With PBE+D3, we obtain for AlAs (aluminum arsenide) ((001) biaxial strain, ε = -2%) (remark: without LO-TO splitting) an ω_max(Γ) of 369 1/cm. In the lab, unstrained AlAs (zinc blende, F-43m) shows a highest zone-centre phonon of 363 cm⁻¹ (Raman).

With SevenNet-0 (machine-learned potential), we obtain for BaZrO3 (barium zirconate) (I4/mcm) (remark: without LO-TO splitting) an ω_max(Γ) of 777 1/cm. As measured, BaZrO3 (cubic perovskite, Pm-3m) has a highest zone-centre phonon of 516 cm⁻¹ (single crystal, infrared reflectivity with Kramers-Kronig analysis).